Computed values

According to DFT (PBEsol), the (100) surface of orthorhombic Ni3Ta in Pmmn (10.6 Å film) has a vacuum work function of 5.0 eV.
At the DFT-LDA level, the (111) surface of cubic Pb3Y in Pm-3m (11.3 Å film) shows a vacuum work function of 4.0 eV.
According to DFT (PBE), the (11-20) surface of theta-TaN in P-6m2 (4.4 Å film) has a vacuum work function of 4.2 eV. Measurements on TaN (phase not stated) find a work function of 4.3 eV (film, approximate, gate metal).
At the DFT-LDA level, a (111) slab of IrSi2 (about 10 Å thick) shows a vacuum work function of 5.2 eV.
According to r2SCAN meta-GGA, a 2D slab of hexagonal MoPI in P6_3mc (3 layers) (remark: doubtful) has a vacuum work function of 5.3 eV.
At the DFT-LDA level, the (110) surface of cubic MnV in Pm-3m (4.0 Å film) (remark: doubtful) shows a vacuum work function of 4.8 eV.
At the BLYP level, the (0001) surface of C40 VSi2 in P6422 (10.5 Å film) shows a vacuum work function of 3.6 eV. Measurements on VSi2 (P6222) find a work function of 3.2 eV (298 K).
At the DFT (PBEsol) level, the (11-20) surface of hexagonal RuMo in P-6m2 (4.1 Å film) shows a vacuum work function of 4.2 eV.
According to r²SCAN+rVV10, the (001) surface of orthorhombic NbPS in Immm (11.9 Å film) has a vacuum work function of 5.2 eV.
At the DFT (PBE) level, the (001) surface of triclinic Ni3LiNa2O6 in P-1 (12.4 Å film) shows a vacuum work function of 3.3 eV.
At the DFT-LDA level, the (100) surface of orthorhombic PdSe2 in Pbca (15.8 Å film) shows a vacuum work function of 5.2 eV. Measurements on PdSe2 (puckered pentagonal layered, Pbca) find a work function of 4.88 eV (film, 20 layers, Kelvin probe force microscopy).
At the DFT (PBEsol) level, the (010) surface of monoclinic AlAu in P2_1/m (7.0 Å film) shows a vacuum work function of 4.3 eV.
According to DFT (PBE), the (001) surface of iridarsenite (IrAs2) in P2_1/c (11.4 Å film) has a vacuum work function of 4.7 eV.
At the DFT-LDA level, the (100) surface of PdNiSi2 in Pmn21 (5.1 Å film) shows a vacuum work function of 4.6 eV.
At the DFT (PBE) level, the (110) surface of ScInN2 in P4/mmm (6.8 Å film) shows a vacuum work function of 3.9 eV.
At the PBE+rVV10L level, a (0001) slab of Ag (about 14 Å thick, with Cu for the outermost Ag) shows a vacuum work function of 4.4 eV.
According to DFT (PBEsol), a (0001) film of TaGe2 (about 9 Å thick, with Nb for the outermost Ta) has a vacuum work function of 4.3 eV.
According to DFT-LDA, the (001) surface of cubic Fe in Fm-3m (8.5 Å film) (remark: doubtful) has a vacuum work function of 4.7 eV. In experiments on Fe (Im-3m), the work function is 4.4 eV ((001) face, approximate value).
According to DFT (PBE), the (001) surface of tetragonal Al2Ga in I4/mmm (17.6 Å film) has a vacuum work function of 4.2 eV.
At the PBE+D3(BJ) level, a 2D slab of trigonal NbSeTe in P-3m1 (2 layers) shows a vacuum work function of 5.0 eV.
At the DFT (PBE) level, the (100) surface of TiIrSi2 in P21/m (9.2 Å film) shows a vacuum work function of 4.0 eV.
At the DFT (PBEsol) level, the (100) surface of monoclinic ordered W0.5Mo0.5Si2 in C2/m (11.7 Å film) shows a vacuum work function of 4.5 eV.
At the DFT (PBE) level, the (0001) surface of C40 TaSi2 in P6222 (6.6 Å film) shows a vacuum work function of 4.2 eV. Experiment gives TaSi2 (P6222) a work function of 4.71 eV (298 K).
At the vdW-DF-cx level, a 2D slab of orthorhombic FeMnSSe in Pmm2 (1 layer) (remark: doubtful) shows a vacuum work function of 4.4 eV.
At the DFT (PBE) level, V_Se^{0} in a sheet of TaSe2 (36-atom cell) shows a vacuum work function of 5.2 eV.
At the DFT (PBEsol) level, the (010) surface of Zr2GaBi in Amm2 (3.9 Å film) shows a vacuum work function of 4.0 eV.
According to DFT (PBE), a (111) film of Ni3Pd (about 8 Å thick) has a vacuum work function of 5.0 eV.
According to PBE+D3(BJ), a 2D slab of trigonal ordered PtSSe0.5Te0.5 in P3m1 (2 layers) (remark: doubtful) has a vacuum work function of 5.3 eV.
At the DFT (PBEsol) level, the (001) surface of rock-salt ScC (18.5 Å film) shows a vacuum work function of 4.3 eV.
According to DFT (PBE), the (100) surface of orthorhombic BaSi in Cmcm (5.0 Å film) has a vacuum work function of 2.3 eV.
According to DFT (PBE), the (100) surface of tetragonal NiCo2Si6 in I4/mmm (7.6 Å film) has a vacuum work function of 5.0 eV.
According to DFT (PBE), a (110) slab of AlNi (about 8 Å thick, with Mn for the outermost Al) has a vacuum work function of 4.3 eV.